* ordered Ta$_{0.5}$Nb$_{0.5}$C (Pmma, orthorhombic): DFT-PBE density of electronic states g(E) within roughly 0.2 eV on either side of the Fermi level 0.378 states/eV per atom
* BiGaIn$_{3}$P$_{3}$ (Pmm2, orthorhombic): DFT-PBE density of electronic states g(E) within roughly 0.2 eV on either side of the Fermi level 0.056 states/eV per atom
* palladium dioxide (I4$_{1}$/amd, tetragonal), uniaxially strained by -1.5% along [001], zero transverse strain: DFT-PBE density of electronic states g(E) within roughly 0.2 eV on either side of the Fermi level 0.589 states/eV per atom, E$_{strain}$ 2.279 meV atom⁻¹, σ (uniaxial, tension positive) -3.270 GPa
* Cl$_{2}$CuF$_{2}$In (P4mm, tetragonal): PBE+D3(BJ) density of electronic states g(E) within roughly 0.2 eV on either side of the Fermi level 0.223 states/eV per atom
* CrNiSe$_{2}$ (P$\bar{3}$m1, trigonal), uniaxially strained by +1.6% along [1$\bar{1}$00], zero transverse strain: DFT (r2SCAN) density of electronic states g(E) within roughly 0.2 eV on either side of the Fermi level 0.308 states/eV per atom, spin polarization around the Fermi energy 98.47 %, largest local spin magnetic moment μ$_{spin}$ 3.036 μ_B
* Si$_{2}$TiV (Cmmm, orthorhombic), in the HfTiSi$_{2}$ lattice: DFT (LDA) density of electronic states g(E) within roughly 0.2 eV on either side of the Fermi level 0.881 states/eV per atom
* ordered MnSe$_{0.25}$Te$_{0.75}$ (P4mm, tetragonal): PBE+D3(BJ) (remark: not the ground state) density of electronic states g(E) within roughly 0.2 eV on either side of the Fermi level 0.739 states/eV per atom, spin polarization around the Fermi energy 46.61 %, largest local spin magnetic moment μ$_{spin}$ 1.677 μ_B
* AlC$_{2}$N (Pmm2, orthorhombic): DFT-PBEsol density of electronic states g(E) within roughly 0.2 eV on either side of the Fermi level 0.096 states/eV per atom
* Co (Fm-3m): DFT (r2SCAN) density of electronic states g(E) within roughly 0.2 eV on either side of the Fermi level 0.647 states/eV per atom, avg. Fermi velocity v$_{F}$ 5.381 10⁵ m/s, spin polarization around the Fermi energy -61.14 %, largest local spin magnetic moment μ$_{spin}$ 1.892 μ_B [experiment: Co (cubic close-packed (fcc), nanocrystalline, Fm-3m): ordered moment 1.8 μB (film, 21.6 nm, for Co, 300 K, SQUID magnetometry)]
* TiReS2Te2 (P-6m2): optB88-vdW density of electronic states g(E) within roughly 0.2 eV on either side of the Fermi level 0.680 states/eV per atom
* Fe2PtCo (I4/mmm), on the lattice of Fe2PtPd: DFT-PBEsol density of electronic states g(E) within roughly 0.2 eV on either side of the Fermi level 1.048 states/eV per atom, avg. Fermi velocity v$_{F}$ 3.104 10⁵ m/s, spin polarization around the Fermi energy -67.54 %, largest local spin magnetic moment μ$_{spin}$ 2.801 μ_B
* ε-dititanium nitride (P4$_{2}$/mnm, tetragonal): r²SCAN+rVV10 density of electronic states g(E) within roughly 0.2 eV on either side of the Fermi level 0.442 states/eV per atom
* L11 CuNi, -1.6% uniaxial strain parallel to [1$\bar{1}$00]: WC (remark: doubtful) density of electronic states g(E) within roughly 0.2 eV on either side of the Fermi level 0.803 states/eV per atom
* Pt6GeSi2 (P31m), +0.75% biaxial strain in the (0001) plane: DFT-PBEsol (remark: doubtful: the cell's symmetry or starting geometry may have kept it from a lower structure) density of electronic states g(E) within roughly 0.2 eV on either side of the Fermi level 0.182 states/eV per atom, E$_{strain}$ 0.507 meV atom⁻¹, direction-averaged in-plane stress σ$_{ip}$ (positive for tension) 1.090 GPa
* CsCl-type MoTa: DFT (LDA) density of electronic states g(E) within roughly 0.2 eV on either side of the Fermi level 0.580 states/eV per atom, avg. Fermi velocity v$_{F}$ 8.193 10⁵ m/s, polarization-averaged intraband plasma energy 8.238 eV, mean ρ$_{0}$ × λ over crystal directions 6.593 10⁻¹⁶ Ω m²
* murashkoite (iron monophosphide), +3% (010) biaxial strain: WC (remark: doubtful) density of electronic states g(E) within roughly 0.2 eV on either side of the Fermi level 0.195 states/eV per atom